As measured, MgSiO3 (Pbca) at ambient pressure has a volume of 10.42 Å³/atom (diffraction). We ran PET-OMat-S (machine-learned potential) on LiNbO3-type magnesium metasilicate (at 6 GPa) and found that its volume per atom is 8.4 A^3/atom.

We ran MEAM (force field) on L12 Ni₃Cr (-1% uniaxial strain along [001]) and found that its volume per atom is 11.1 A^3/atom.

Measurements on unstrained CdCN2 (R-3m) find a volume of 13.10 Å³/atom (diffraction). We ran PET-OMat-S (machine-learned potential) on CdCN2 (R-3m) (+1.5% uniaxial strain along [11-20]) and found that its volume per atom is 13.8 A^3/atom.

When Pd₂ZrO₆ (P3̄1m) is calculated with MACE-MPA-0 (machine-learned potential), the volume per atom is 11.8 A^3/atom.

We ran LDA on SnPb (Pmna) and found that its volume per atom is 35.0 A^3/atom.

In the lab, Ta2O5 (Pmmm) at ambient pressure shows a volume of 12.73 Å³/atom (diffraction). When Ta₂O₅ (tantalum pentoxide) (Cmmm) (at 3 GPa) is calculated with vdW-DF2, the volume per atom is 14.3 A^3/atom.

When AgAu₃ (I4/mmm) is calculated with optB86b-vdW, the volume per atom is 17.4 A^3/atom.

When B₄PAs₂Sb (R3m) (+0.5% biaxial strain in the (11-20) plane) is calculated with r2SCANh, the volume per atom is 14.3 A^3/atom.

We ran HSE06 on ZnTi₄ (I4/mmm) (+2.4% biaxial strain in the (100) plane) and found that its volume per atom is 17.2 A^3/atom.

We ran HSE06 on V2Sn (I4/mmm) (+2% biaxial strain in the (100) plane) and found that its volume per atom is 15.7 A^3/atom.

When Hf₂Si₃C₄Ge (R3m) (at 6 GPa) is calculated with r²SCAN, the volume per atom is 13.9 A^3/atom.

We ran TM on CuAgMg₄ (I422) and found that its volume per atom is 18.8 A^3/atom.

When HgCu₂SiS₂Se₂ (Fmm2) is calculated with PET-OMAD-S (machine-learned potential), the volume per atom is 20.3 A^3/atom.

We ran r2SCAN+D3(BJ) on Te₂Se (R3m) (at 1 GPa) and found that its volume per atom is 29.8 A^3/atom.

When Ga₂Au₂HfBa (P6̄m2) is calculated with SCAN+rVV10, the volume per atom is 22.1 A^3/atom.

We ran SG4 on RhZrHf₂ (P4/mmm) (+1.6% uniaxial strain along [110]) and found that its volume per atom is 19.3 A^3/atom.